crystal & space group & theory & remark & calculated band gap [eV] & measured \\
\hline
ZrOS & P213 & HSE06 & - & 3.54 & - \\
BaPoO$_{3}$ & #62 & HSE06 & - & 4.54 & - \\
LiTiBi & #129 & HSE06 & - & 0.00 & - \\
Li5SiN3 & C2/m & evGW0 & - & 4.38 & - \\
NaNdTi$_{2}$O$_{6}$ & #31 & HSE06 & 4f levels left out & 3.86 & - \\
K4Na5Lu9O18 & P-3m1 & HSE06 & - & 5.50 & - \\
TlHf$_{5}$N$_{4}$ & #166 & r²SCAN & - & 0.00 & - \\
spinel magnesium scandium selenide & #227 & HSE06 & - & 2.02 & band gap 2.3 eV (powder, optical absorption) \\
ferroelectric tin hexathiohypodiphosphate & - & HSE06 & - & 2.58 & - \\
TlGaF$_{6}$ & #47 & optB86b-vdW & - & 1.71 & - \\
pseudowollastonite (CaSiO3) & C2/c & HSE06 & - & 6.54 & - \\
CsAlTiO4 & F-43m & r²SCAN & - & 4.97 & - \\